Task: estimate the SevenNet-0 (machine-learned potential) result for intermetallic YVCoCu (Amm2, #38).
Answer: lowest zone-center optical phonon frequency (negative if imaginary) 78.45 cm-1

Task: estimate the PBEsol result for In3P2Sb (P3m1, #156) (under biaxial strain of +2% in the (0001) plane).
Answer: strain energy per atom 7.042 meV/atom and half-trace of the in-plane stress tensor (compression negative) 2.159 GPa

Q: What does PBE+D3 give for intermetallic NaSn2 (I4/mmm, #139)?
A: The ΔHf is -0.1 eV per atom.
Experimentally, NaSn2 (C2/m) has a formation enthalpy of -62.75 kJ/mol (298 K, acid solution calorimetry).

Q: What does revTPSS give for the lithium iron palladium oxide Li3Fe3PdO8 (R-3m, #166) (under biaxial strain of -0.8% in the (0001) plane)?
A: The net spin moment is 1.0 μ_B/atom.